Compound & Space group & Case & Functional & Remark & Result & experiment \\
\hline
PdPtGe & P63mc & - & PET-OMat-S (machine-learned potential) & without LO-TO splitting & highest zone-center phonon 216 cm-1 & - \\
Cd₂ZnLa₃ & P4/mmm & - & DFT (PBEsol) & - & elastic constant C33 63.59 GPa; elastic constant C44 37.16 GPa; Drude plasma energy (mean over directions) 3.617 eV; Drude plasma energy (in the basal plane) 3.613 eV; Drude plasma energy (along c) 3.624 eV; resistivity times mean free path, ρλ (mean over directions) 16.49 10⁻¹⁶ Ω m² & - \\
InNbO4 & P2/c & - & hybrid DFT (HSE06) & - & calculated band gap 4.87 eV & - \\
Ta3Co2Rh3 & Cmmm & - & hybrid DFT (HSE06) & - & density of states within about 0.4 eV of the Fermi level 0.452 states/eV per atom; highest zone-centre vibration of the computed cell 238.3 cm⁻¹; energy of mixing from Ta3Rh5 and Ta3Co5 in the Cmmm structure 48.74 meV/atom & - \\
Ga3Al2P2Sb3 & R3m & - & DFT (PBEsol) & - & density of states within about 0.2 eV of the Fermi level 0.030 states/eV per atom; shear modulus (Hill average) 34.30 GPa; Young's modulus (Hill average) 86.80 GPa; elastic constant C11 110.8 GPa; elastic constant C12 39.26 GPa; elastic constant C13 32.06 GPa & - \\
Nb₃Ti₄ & R3̄m & - & DFT (PBEsol) & - & calculated band gap 0.00 eV & - \\
Mo₂Ge & P4/nmm & - & hybrid DFT (HSE06) & - & formation energy 0.05 eV/atom & - \\
ScInCu₂O₄ & P2/m & - & DFT (PBEsol) & without LO-TO splitting & highest zone-center phonon 672 cm-1 & - \\
CdMgC₂N₄ & R3̄m & 1 + 1 superlattice & PET-OMat-S (machine-learned potential) & - & shear modulus (Hill average) 30.28 GPa; Young's modulus (Hill average) 81.93 GPa; elastic constant C11 121.8 GPa; elastic constant C12 52.10 GPa; elastic constant C13 67.49 GPa; elastic constant C33 286.2 GPa & - \\
magnesium metavanadate (MgV₂O₆) & C2/m & +0.8% biaxial strain in the (001) plane & PET-MAD-S 1.6+D3(BJ) (machine-learned potential) & - & volume 12.7 Å³/atom & unstrained MgV2O6 (C2/m): volume = 11.28 Å³/atom (diffraction) \\
Al₅GaN₆ & P3m1 & - & DFT (r2SCAN) & - & lattice constant a 3.105 Å; lattice constant c 15.21 Å; density 3.773 g/cm³; mean distance to the nearest neighbour 1.894 Å & - \\
barium aluminum tantalate (Ba₂AlTaO₆) & Fm3̄m & at 15 GPa & hybrid DFT (HSE06) & - & calculated band gap 4.89 eV & - \\
magnesium monoxide (MgO) & Pm3̄n & - & GW (G0W0 from HSE06) & - & calculated band gap 5.92 eV & MgO (rock-salt, Fm-3m): band gap = 8.0 eV (approximate value) \\
AuTaO3 & R-3c & - & DFT (PBEsol) & - & elastic constant C13 192.1 GPa; elastic constant C33 283.7 GPa; elastic constant C44 87.98 GPa; Poisson's ratio (Hill average) 0.374; longitudinal speed of sound in a polycrystal 5.115 km/s; transverse speed of sound in a polycrystal 2.292 km/s & - \\
CuK₂F₂Br₂ & C2/m & - & r2SCAN+rVV10 & doubtful & electron effective mass 3.57 m_e & - \\
SnTi₃ & Pm3̄m & +1% uniaxial strain along [111] & vdW-DF3-opt1 & - & lowest optical phonon at the zone centre (negative if imaginary) 157.4 cm⁻¹ & - \\
B₄N₃P & P3m1 & - & DFT (r2SCAN) & - & formation energy -0.65 eV/atom & - \\
VSrF₆ & R3̄m & on the lattice of BaVF6 & DFT (r2SCAN) & - & lowest optical phonon at the zone centre (negative if imaginary) -725.3 cm⁻¹ & - \\
ZnCdMg₂Te₄ & P4̄2m & - & PBEsol+U & - & elastic Debye temperature 182.1 K & - \\
V₂YGe₂ & I4/mmm & - & DFT (LDA) & without LO-TO splitting & highest zone-center phonon 310 cm-1 & - \\
AlGaVTi & Pmmm & - & hybrid DFT (HSE06) & - & density of states within about 0.2 eV of the Fermi level 0.420 states/eV per atom; mean Fermi velocity 5.406 10⁵ m/s; shear modulus (Hill average) 77.28 GPa; Young's modulus (Hill average) 195.8 GPa; Poisson's ratio (Hill average) 0.267; longitudinal speed of sound in a polycrystal 6.641 km/s & - \\
Ru₃AlTa & Cmcm & - & OFR2 & - & calculated band gap 0.00 eV & - \\
SnCd₂Mg & P4/mmm & on the lattice of MgAg2Sn & WC & - & density of states within about 0.2 eV of the Fermi level 0.341 states/eV per atom; mean Fermi velocity 12.21 10⁵ m/s & - \\
GaYN₂ & I4̄2d & - & SCAN & - & calculated band gap 2.91 eV & - \\